DFT results

[GGA-PBEsol] manganese selenide (MnSe) in No. 36, +2% uniaxial strain parallel to [010]: atomic volume = 23.2 A^3/atom [experiment: unstrained MnSe (P63mc): volume = 24.70 Å³/atom (diffraction)]
[GGA-PBEsol] AlCr2As in No. 4: atomic volume = 13.0 A^3/atom
[LDA] TaW3 in Pm-3n, -2% biaxial strain in the (110) plane: atomic volume = 15.8 A^3/atom
[PET-OMat-S (machine-learned potential)] Ni2CoRuSi8 in No. 99: atomic volume = 13.6 A^3/atom
[GGA-PBE] CdPbSe2 in No. 166: atomic volume = 26.6 A^3/atom
[MACE-MPA-0 (machine-learned potential)] ilmenite-type MnCoO3 (remark: not the ground state): atomic volume = 10.4 A^3/atom
[GGA-PBEsol] Cu2KBN2 in No. 139: atomic volume = 11.7 A^3/atom
[SevenNet-0 (machine-learned potential)] Al2DyLaO6 in No. 155: atomic volume = 10.8 A^3/atom
[r²SCAN] tellurium trioxide (TeO3) in No. 167: atomic volume = 11.5 A^3/atom [experiment: volume = 11.35 Å³/atom (diffraction)]
[r²SCAN] TiCo in No. 221, at a pressure of 6 GPa: atomic volume = 12.5 A^3/atom
[GGA-PBE] CuCsCl2 in No. 63: atomic volume = 28.5 A^3/atom
[revPBE] Pb2SSe in R-3m: atomic volume = 29.8 A^3/atom
[PET-OMAD-S (machine-learned potential)] CuIn in P4/mmm, started as Cmmm: atomic volume = 16.6 A^3/atom
[GGA-PBE] MgZn2O3 in P3m1, -1.5% biaxial strain in the (0001) plane: atomic volume = 12.1 A^3/atom
[MACE-MPA-0 (machine-learned potential)] HfCoLa2O6 in No. 123: atomic volume = 13.2 A^3/atom
[GGA-PBE] CrZrN2 in No. 164 (remark: not the ground state): atomic volume = 10.8 A^3/atom
[PET-OMAD-S (machine-learned potential)] high quartz (silica), (0001) biaxial strain, ε = -0.8%: atomic volume = 13.8 A^3/atom [experiment: unstrained SiO2 (P6222): volume = 13.23 Å³/atom (diffraction)]
[MACE-MPA-0 (machine-learned potential)] ordered Li2ZrSi0.5Ge0.5O5 in No. 115: atomic volume = 11.6 A^3/atom
[r²SCAN] CsCl-type AuLu: atomic volume = 21.6 A^3/atom [experiment: volume = 21.35 Å³/atom (diffraction)]
[PET-OMat-S (machine-learned potential)] ordered NiSi0.25Ge0.75 in No. 11, (010) biaxial strain, ε = +1.6%: atomic volume = 13.3 A^3/atom
[PET-MAD-S 1.6 (machine-learned potential)] ordered Sn0.5Si2.5Ge2C in No. 6: atomic volume = 18.2 A^3/atom
[MACE-MPA-0 (machine-learned potential)] Ti3CaSr2O9 in No. 65, -2% uniaxial strain parallel to [010]: atomic volume = 12.0 A^3/atom
[PET-MAD-S 1.6 (machine-learned potential)] ordered W0.25Mo0.75 in No. 166: atomic volume = 15.9 A^3/atom
[PBE+D3(BJ)] ordered W0.5Mo0.5SSe in No. 156, +1% uniaxial strain parallel to [11-20]: atomic volume = 18.6 A^3/atom
[PBE+D4] indium monotelluride (InTe) in No. 160: atomic volume = 35.5 A^3/atom [experiment: InTe (Fm-3m): volume = 29.22 Å³/atom (diffraction)]
[GGA-PBE] BiInCu3Pd in No. 187, at a pressure of 4 GPa: atomic volume = 16.9 A^3/atom
[PET-OMat-S (machine-learned potential)] CuCo in No. 166: atomic volume = 11.3 A^3/atom
[GGA-PBEsol] Ge3Si in P3m1, -1.2% uniaxial strain along [1-100]: atomic volume = 22.0 A^3/atom
[GGA-PBEsol] epsilon-cobalt monosilicide: atomic volume = 10.6 A^3/atom
[r²SCAN] HfZrCN in R3m: atomic volume = 12.3 A^3/atom
[LDA] SbBAs2 in No. 164: atomic volume = 18.9 A^3/atom
[MACE-MPA-0 (machine-learned potential)] SnTiPb2O6 in No. 225, -1% uniaxial strain parallel to [110]: atomic volume = 13.3 A^3/atom